Computed values

[MACE-MPA-0 (machine-learned potential)] Au2Pd [I4/mmm]: volume = 17.3 Å³ per atom
[GGA-PBEsol] CdLa2SiO6 [R-3]: calculated band gap = 3.77 eV
[r2SCAN+D4] AlAsSiSe [P3m1, trigonal]: volume = 24.1 Å³ per atom
[GGA-PBEsol] VPd [Pmma, orthorhombic]: density of states within about 0.2 eV of the Fermi level = 1.220 states/eV per atom, mean Fermi velocity = 2.742 10⁵ m/s
[HSE] ZrNi₂As₂ [P3̄m1, trigonal]: density of states within about 0.2 eV of the Fermi level = 0.391 states/eV per atom
[r2SCAN+D3(BJ)] InGaTe₃ [Cmc2₁, orthorhombic], uniaxial strain ∥ [100]: +1.5%: lattice constant a = 4.297 Å, lattice constant b = 21.70 Å, lattice constant c = 6.943 Å, density = 5.820 g/cm³, mean distance to the nearest neighbour = 2.679 Å, shortest distance from Te to its first shell of neighbours = 2.584 Å
[vdW-DF2] Tl₃VSe₃S [R3m, rhombohedral]: formation energy = -0.71 eV per atom
[MS1] RbLi₂F₃ [I4/mmm, tetragonal]: volume = 12.4 Å³ per atom
[SevenNet-l3i5 (machine-learned potential)] InAl₄N₂P₃ [R3m, rhombohedral], +3% biaxial strain parallel to (101̄0): volume = 18.0 Å³ per atom
[revPBE0] Cd₄Zn₂SeS₃Te₂ [C2, monoclinic], -4.5% biaxial strain parallel to (001) (remark: without LO-TO splitting): highest zone-center phonon frequency = 293 cm⁻¹
[GGA-PBEsol] GaAl₃Sb₃As [Pmm2, orthorhombic]: calculated smallest direct gap = 0.507 eV
[DFT-LDA] Ta2MoVC4 [Pmm2]: volume = 10.3 Å³ per atom
[PBEsol+D3(BJ)] RbNaMg₂Bi₂ [P4mm, tetragonal] (remark: doubtful: the gap is so narrow that the bands may be inverted): hole mass (harmonic mean over directions) = 0.404 m_e
[HSE] KVCl₃ [P6₃/mmc, hexagonal] (remark: not the ground state): lowest optical phonon at the zone centre (negative if imaginary) = -39.10 cm⁻¹
[HSE] BaCuSn₂ [R3̄m, rhombohedral]: density of states within about 0.2 eV of the Fermi level = 0.298 states/eV per atom, mean Fermi velocity = 7.275 10⁵ m/s
[GW (G0W0 from HSE06)] SnSi₅ [I4̄m2, tetragonal], uniaxial strain ∥ [001]: +1.5%: calculated smallest direct gap = 1.069 eV
[GGA-PBEsol] SrAu5 [F-43m]: formation energy = -0.41 eV per atom
[TPSSh] hexagonal Na₃Sb [P6₃/mmc, hexagonal], 4 GPa: calculated smallest direct gap = 1.454 eV [expt.: Na3Sb (hexagonal, Na3As type, P63/mmc): band gap = 1.1 eV (n-type)]
[MACE-MPA-0 (machine-learned potential)] NbPdGe [I4/mmm, tetragonal]: volume = 16.2 Å³ per atom
[MS-B86bl] Sb₂Ga₂PAs₃ [Pmm2, orthorhombic]: volume = 27.4 Å³ per atom
[GGA-PBEsol] Cd3Zn2Se2Te3 [Imm2]: lowest optical phonon at the zone centre (negative if imaginary) = 27.45 cm⁻¹
[SG4] Cs₂Na₂OAt₂ [I4/mmm, tetragonal]: mean electron effective mass = 0.25 electron masses
[PET-OMat-S (machine-learned potential)] Ga₄AlN₂As₃ [R3m, rhombohedral], -0.5% biaxial strain parallel to (0001): volume = 18.4 Å³ per atom
[HSE06@PBE] cubic CsCdCl₃, biaxially strained by +4.5% in the (001) plane, cell otherwise fixed: calculated band gap = 2.75 eV [expt.: unstrained CsCdCl3 (P63/mmc): optical gap = 4.75 eV (optical absorption)]
[r²SCAN] Y4In3GaSe2 [Pm]: mean distance from Ga to its 3 nearest neighbours = 2.614 Å, mean distance from In to its 3 nearest neighbours = 2.687 Å
[GGA-PBEsol] NbMo₂VSi₄ [Pmm2, orthorhombic] (remark: without LO-TO splitting): highest zone-center phonon frequency = 437 cm⁻¹
[r²SCAN] La₂SeS₃ [Imm2, orthorhombic]: mean distance from S to its nearest neighbour = 2.633 Å
[PBEsol on HSE06 bands + SOC] InS [R3m, rhombohedral], -2.4% biaxial strain parallel to (0001): electron mobility at 300 K (mean over directions) = 567.3 cm²/(V s), electron mobility at 300 K (in the strained plane, on average) = 499.0 cm²/(V s), electron mobility at 300 K (normal to the strained plane) = 703.8 cm²/(V s), hole mobility at 300 K (mean over directions) = 52.41 cm²/(V s), hole mobility at 300 K (in the strained plane, on average) = 12.41 cm²/(V s), hole mobility at 300 K (normal to the strained plane) = 132.4 cm²/(V s) [expt.: unstrained InS (orthorhombic, Pnnm): electron mobility = 50 cm²/(V s)]
[r2SCAN+SOC] TiMo₂Si₂C₅ [P3m1, trigonal]: formation energy = 0.02 eV per atom
[B1WC] KNaSe [P4/nmm]: calculated smallest direct gap = 3.031 eV
[HSE06+D3(BJ)] H₂InCl₅ [P1, triclinic]: lowest optical phonon at the zone centre (negative if imaginary) = 46.03 cm⁻¹
[OFR2] Ta2Ti2GeSi [P4mm], +2.25% shear strain between [110] and [001]: calculated band gap = 0.00 eV